Simulation summary

In experiments on GaAlO3 (alloy, R-3c), the band gap is 6.45 eV (film, XPS energy-loss onset).
Task: estimate the HSE06+D3(BJ) result for GaAlO<sub>3</sub> [R3m].
Answer: theoretical E<sub>g</sub>^dir 3.617 eV

Q: What does r2SCAN+D3(BJ)-ATM give for yttrium monoaluminate [R-3c]?
A: The theoretical E<sub>g</sub>^dir is 5.728 eV.

Q: What does evGW@r2SCAN give for MgAgGaSe2S [P1]?
A: The theoretical E<sub>g</sub>^dir is 2.157 eV.

Task: estimate the GW (G0W0 from r2SCAN) result for ordered K<sub>0.5</sub>Li<sub>0.5</sub>CuBr<sub>2</sub> [I222].
Answer: theoretical E<sub>g</sub>^dir 4.413 eV

Task: estimate the r2SCAN result for ordered GaAs<sub>0.875</sub>Sb<sub>0.125</sub> [P-4m2].
Answer: theoretical E<sub>g</sub>^dir 0.710 eV

Q: What does PBEsol give for Sr2CaBN3 [P4/mmm]?
A: The theoretical E<sub>g</sub>^dir is 0.835 eV.

Q: What does evGW@r2SCAN give for Bi3SbO2Te4 [Cm] (on the lattice of Bi3SbO2Se4)?
A: The theoretical E<sub>g</sub>^dir is 0.789 eV.

Task: estimate the LDA result for CaTl<sub>2</sub>SiSe<sub>4</sub> [I-42m].
Answer: theoretical E<sub>g</sub>^dir 0.452 eV

Task: estimate the DD-r2SCANH result for Ag<sub>3</sub>Cl<sub>2</sub>At [Imm2].
Answer: theoretical E<sub>g</sub>^dir 2.765 eV

Task: estimate the DD-r2SCANH result for ordered Cd<sub>0.125</sub>Hg<sub>0.125</sub>Zn<sub>0.75</sub>Se [P3m1].
Answer: theoretical E<sub>g</sub>^dir 1.526 eV

Q: What does r2SCAN+D3(BJ) give for In5P4Sb [Cm]?
A: The theoretical E<sub>g</sub>^dir is 0.502 eV.

Task: estimate the PBEsol result for BaS2 [Immm] (+3.6% biaxial strain in the (010) plane).
Answer: theoretical E<sub>g</sub>^dir 1.130 eV

Q: What does HSE06 give for Ca4Po3S [Pm-3m]?
A: The theoretical E<sub>g</sub>^dir is 2.337 eV.

Experimentally, unstrained LiNbO3 (R3c) has a smallest direct gap of 3.9 eV (single crystal, 298 K, direct transition).
Task: estimate the QSGW result for rhombohedral lithium metaniobate [R3c] (under uniaxial strain of +2.4% in the [0001] direction).
Answer: theoretical E<sub>g</sub>^dir 6.315 eV

Q: What does EV93 give for stannite copper zinc tin sulphide (under uniaxial strain of -1.5% in the [100] direction)?
A: The theoretical E<sub>g</sub>^dir is 0.396 eV.

Task: estimate the DD-RSH-CAM result for In<sub>2</sub>Al<sub>2</sub>NP<sub>3</sub> [C2].
Answer: theoretical E<sub>g</sub>^dir 1.344 eV